Computed values

In experiments on Te4TiZr (P2/m), c = 6.55 Å (X-ray diffraction, on the paper's own axes). monoclinic Te4TiZr (P2/m) was studied in r2SCAN+rVV10, where its lattice constant a equals 6.642 Å, its lattice parameter b equals 3.891 Å and its cell length c equals 6.750 Å.
The point defect W_Nb in rhombohedral Mo4Nb3 (R-3) (substitution level 1/12) was studied in PET-OMat-S (machine-learned potential), where its substitutional energy equals 0.0 eV.
Within r2SCAN+SOC, the point defect In_Al in tetragonal Al4CuPd2 (P4/mmm) (substitution level 1/16) is found to have an electronic density of states near the Fermi level (within about 0.4 eV) of 0.288 states/eV per atom.
The point defect C_Al^0 in trigonal Al2C4Ta5W (P-3m1) (48-atom supercell) was studied in r2SCAN+SOC, where its electronic density of states near the Fermi level (within about 0.4 eV) equals 0.290 states/eV per atom.
Within LAK, triclinic Al2Rb2SSe3 (P1) is found to have a formation energy of -1.4 eV atom⁻¹.
The point defect V_S^0 in tetragonal K2Na2SSe (P4mm) (48-atom supercell) was studied in HSE (remark: doubtful), where its calculated widest band gap in the vicinity of the Fermi level equals 2.089 eV and its calculated HOMO-LUMO energy gap ΔE_HL equals 1.385 eV.
The (100) surface of Ga3Al2Sb5 (C2) (14.5 Å film) was studied in SOGGA, where its electron affinity (EA) equals 4.3 eV.
Within TM, tetragonal PScSr (P4/nmm) is found to have an electronic density of states near the Fermi level (within about 0.4 eV) of 0.870 states/eV per atom.
monoclinic AgCuNb2O6 (P2_1) was studied in SG4, where its electron effective mass m* equals 0.77 m₀.
Within TASK, a 2D form of monoclinic S4ScTl5 (C2/m) (2 monolayers) is found to have an electron affinity (EA) of 2.9 eV.
Within optB88-vdW, the point defect V_Ga^0 in cubic GaIr7 (Fm-3m) (32-atom simulation cell, Ga-rich chemical potentials) (remark: doubtful: it includes the strain energy of another functional's geometry) is found to have an E_form of 1.7 eV.
When TaMoN (P4/nmm) is measured, the volume is 12.34 Å³/atom (diffraction). TaMoN (P4/nmm) was studied in GGA-PBEsol, where its cell volume per atom equals 12 Å³/atom.
Ca4Pd3AuAl4Ge4 (R3m) was studied in GGA-PBEsol, where its calculated band-gap energy equals 0.0 eV.
Within SCAN, tetragonal CdHg2S4Sn (I-4) (remark: doubtful: it includes the strain energy of another functional's geometry) is found to have a formation energy of -0.3 eV atom⁻¹.
Within GGA-PBEsol, the point defect V_N^0 (next to 1 Al and 3 Ga) in hexagonal AlGa2N2P (P6_3mc) (36-site supercell, all Δμ = 0 relative to the elemental phases) is found to have an E_form of 3.5 eV.
Within r²SCAN, CrFe4Al6 (Immm) is found to have an electronic density of states near the Fermi level (within about 0.4 eV) of 0.632 states/eV per atom, a degree of spin polarisation around E_F of -41.54 % and a highest spin moment of any atom of 3.025 μ_B.
the (001) orthorhombic AuBa2Se surface (Pmmn) (film thickness 9.4 Å) was studied in r²SCAN, where its electronic density of states near the Fermi level (within about 0.2 eV) equals 1.135 states/eV per atom.
The point defect V_Te^0 in tetragonal CdSTe2Zn2 (I-4m2) (30-atom supercell) was studied in r²SCAN, where its average outward relaxation of the first-neighbor shell around the defect equals -0.194 Å and its maximum displacement of a host atom from its unrelaxed position equals 0.829 Å.
Within HSE12s, the (100) surface of K2NaNbO4 (I-4) (11.4 Å film) is found to have a VBM depth below vacuum of 6.2 eV.
monoclinic Bi2FeO6Sn (P2_1/c) was studied in SevenNet-0 (machine-learned potential), where its frequency of the lowest Γ-point optical mode (negative values denote imaginary frequencies) equals 46.86 cm-1.
the (110) tetragonal HfMgZnZr surface (P4mm) (film thickness 6.5 Å) was studied in r²SCAN, where its average nearest-neighbor distance equals 2.865 Å, its separation of the film's two opposite outermost atomic planes equals 4.437 Å and its closest atom–atom distance equals 2.778 Å.
Within GGA-PBEsol, tetragonal Co3MgTi2 (P4/mmm) is found to have a calculated band-gap energy of 0.0 eV.
Tl3InSc4O8 (Pm) was studied in GGA-PBEsol, where its electron effective mass m* equals 0.52 m₀.
Within MGGAC, the point defect Gd_Ti in LT-GePtTi (substitution level 1/8) (remark: doubtful) is found to have a total magnetic moment per cell of 7.834 μ_B and a highest spin moment of any atom of 6.901 μ_B.